* NiScRhO5 in Cc: hybrid DFT (HSE06) cell volume per atom 10.9 Å³/atom
* Sc₂O₃ in R3̄c, spin polarization neglected: r2SCAN+U cell volume per atom 11.7 Å³/atom; vs experimental value: Sc2O3 (Ia-3): volume = 11.92 Å³/atom (diffraction)
* Mn₃Pd₄Sn in Im3̄m: DFT (r2SCAN) maximum on-site magnetic moment 4.24 Bohr magnetons, magnetization 0.00 T, absolute DOS spin polarization at EF 0.00 %, energy advantage of parallel spin alignment over the best alternative arrangement -61 meV per magnetic atom
* TiRuO₄ in P2₁/c: DFT (r2SCAN) ΔHf -2.25 eV/atom
* La₂Cu₂O₅ in Pnma: r2SCAN+U maximum on-site magnetic moment 0.63 Bohr magnetons, magnetization 0.00 T, energy advantage of parallel spin alignment over the best alternative arrangement -31 meV per magnetic atom
* patronite VS₄ in C2/c: r2SCAN+rVV10 maximum on-site magnetic moment 0.96 Bohr magnetons, magnetization 0.00 T, energy advantage of parallel spin alignment over the best alternative arrangement -117 meV per magnetic atom
* YVI₅ in C2/m: r2SCAN+U+rVV10 mass density 4.98 g/cm3, E_hull (compound itself excluded from the hull) 77 meV atom⁻¹
* Au₂RuO₅ in Pmma: DFT (r2SCAN) maximum on-site magnetic moment 0.48 Bohr magnetons, magnetization 0.00 T, absolute DOS spin polarization at EF 0.00 %, energy advantage of parallel spin alignment over the best alternative arrangement -16 meV per magnetic atom
* Cs₂LiCl₃ in Pnma: r2SCAN0 cell volume per atom 33.3 Å³/atom
* SrSnNbN3 in P21/m: DFT (r2SCAN) mass density 5.44 g/cm3, E_hull (compound itself excluded from the hull) 148 meV atom⁻¹, cohesion energy 5.05 eV/atom
* Cu₃TcO₄ in P4̄3m: r2SCAN+U energy advantage of parallel spin alignment over the best alternative arrangement -17 meV per magnetic atom
* Sc4C3 in I-43d: DFT (r2SCAN) ΔHf -0.64 eV/atom
* Ga₂Sn₂O₅ in Pbcn: DFT (r2SCAN) mass density 5.90 g/cm3, E_hull (compound itself excluded from the hull) 37 meV atom⁻¹, cohesion energy 4.68 eV/atom
* Ti₆MnSn₂ in P6̄2m, double counting: fixed, bands: r2scan, kelvin: 600: r2SCAN+DMFT at 600 K with a fixed double counting magnetic-ion contribution to the states at the poorer edge of the DMFT gap (0 if there is no gap or a wide band sets it) 0.00 %
* Pd5Ag2Si3 in P21/m: DFT (r2SCAN) cell volume per atom 14.9 Å³/atom
* NiMoO₃ in Cmcm: r2SCAN+U magnetic moment 0.00 μ_B/atom